First-principles data

| Crystal | Symmetry | Case | observed | Functional | Remark | Result |
|---|---|---|---|---|---|---|
| MgLa2SnO6 | R-3 | - | - | PBEsol | - | E_form -2.86 eV per atom |
| L12 TiIr3 | Pm-3m | - | - | LDA | - | electronic DOS in a window of about ±0.4 eV centered on the Fermi energy 0.700 states/eV per atom |
| B5PAsSb3 | R3m | -1.5% biaxial strain in the (10-10) plane | - | r2SCAN | - | average volume per atom 15.5 Å³ per atom |
| tetragonal Pd5Ni | P4/mmm | - | - | MACE-MPA-0 (machine-learned potential) | without LO-TO splitting | maximum zone-center phonon frequency (no LO-TO splitting) 221 cm-1 |
| monoclinic AuS | C2/m | -1.5% biaxial strain parallel to (100) | - | r2SCAN+D3(BJ) | - | average volume per atom 21.5 Å³ per atom |
| monoclinic AgAuCl4 | C2/c | -2% biaxial strain parallel to (001) | - | PET-OMAD-S+D3(BJ) (machine-learned potential) | - | strain energy 1.297 meV atom⁻¹; mean in-plane stress σ∥ (positive = tensile) -0.493 GPa |
| trigonal SrBeSbH | P3m1 | - | - | PBEsol | - | ε∞ (isotropic average) 9.905; long-wavelength refractive index n∞ averaged over polarisation directions 3.147 |
| VGeSb | I4mm | - | - | LDA | - | E_form -0.07 eV per atom |
| cubic Mo2Ru | Fd-3m | - | - | N12 | - | average volume per atom 15.4 Å³ per atom |
| trigonal SrMgAg2Zn2 | P-3m1 | - | - | PBEsol | - | ρλ along the c-axis 21.12 10⁻¹⁶ Ω m² |
| monoclinic K2AcScSe4 | P2/m | - | - | LDA | - | calculated energy band gap 1.58 eV |
| monoclinic KNa2TlBrCl3 | Pm | - | - | CAM-B3LYP | without LO-TO splitting | maximum zone-center phonon frequency (no LO-TO splitting) 167 cm-1 |
| Nb2Ti2GeSi | P4mm | - | - | r2SCAN | - | E_form -0.61 eV per atom |
| tetragonal Cs2LiCdF6 | I4/mmm | - | - | HSE06 | doubtful: it relaxed to a cell whose proportions differ from the given one's by over 8% | E_form -2.32 eV per atom |
| B2 RbH | - | - | RbH (Fm-3m): optical gap 4.91 eV (at an unstated temperature, by optical transmission) | HSE06 | - | calculated energy band gap 3.28 eV |
| trigonal SrIn2H2 | P-3m1 | - | - | PET-OMat-S (machine-learned potential) | without LO-TO splitting | maximum zone-center phonon frequency (no LO-TO splitting) 1077 cm-1 |
| monoclinic In3Al3P5Bi | Cm | - | - | r2SCAN+D4 | - | E_form -0.38 eV per atom |
| Cd2HgSeTe2 | P1 | - | - | PBEsol | doubtful: it relaxed to a cell whose proportions differ from the given one's by over 8% | average volume per atom 32.2 Å³ per atom |
| trigonal YAgSeS | P3m1 | - | - | PBEsol | - | E_form -1.28 eV per atom |
| monoclinic Sr2HfSnO6 | C2/m | - | - | r2SCAN | - | ε(0) 21.5 |
| tetragonal BeZnCd2S4 | P-42m | - | - | SevenNet-0 (machine-learned potential) | - | polycrystalline shear modulus in the Voigt-Reuss-Hill approximation 25.18 GPa; Hill-averaged Young's modulus 66.96 GPa; highest zone-center phonon frequency of the computed cell 469.9 cm-1; νH 0.330; longitudinal wave speed cL in a polycrystal 4.871 km s⁻¹; S-wave velocity of the polycrystalline material 2.455 km s⁻¹ |
| γ-CsPbI3 | Pnma | - | - | MACE-MPA-0 (machine-learned potential) | without LO-TO splitting | maximum zone-center phonon frequency (no LO-TO splitting) 124 cm-1 |
| NaSe2F2 | C2/m | - | - | PBEsol | without LO-TO splitting | maximum zone-center phonon frequency (no LO-TO splitting) 411 cm-1 |
| cubic Ba2ScAuO6 | Fm-3m | - | - | r2SCAN | doubtful | average electron effective mass 0.54 m0 |
| SrAlGaB2O7 | R3 | +1.5% biaxial strain in the (0001) plane | - | MACE-MPA-0 (machine-learned potential) | - | strain energy 3.586 meV atom⁻¹; mean in-plane stress σ∥ (positive = tensile) 2.592 GPa |
| tetragonal EuAgSn3 | I4mm | - | - | PBEsol | - | average volume per atom 26.7 Å³ per atom |
| Li2MgHfSe4 | P2/m | - | - | r2SCAN | - | calculated smallest direct gap 1.108 eV |
| hexagonal YScO3 | P63/mmc | - | - | PBEsol | - | E_form -3.62 eV per atom |
| orthorhombic LiNO2 | Imm2 | - | - | LDA | - | calculated energy band gap 1.71 eV |
| monoclinic Ag2LiAsTe2Se2 | C2 | - | - | r2SCAN | doubtful: the gap is so narrow that the bands may be inverted | average electron effective mass 0.46 m0 |
| trigonal Be3Zn5S5Se3 | P3m1 | - | - | r2SCAN | - | lowest zone-center optical phonon frequency (negative if imaginary) 33.64 cm-1; ε∞ (isotropic average) 5.598; long-wavelength refractive index n∞ averaged over polarisation directions 2.366; optical birefringence (extraordinary minus ordinary) 0.018 |
| Cu2Ga2SeS3 | C2 | - | - | PBEsol | doubtful | ε∞ (isotropic average) 9.454; long-wavelength refractive index n∞ averaged over polarisation directions 3.075 |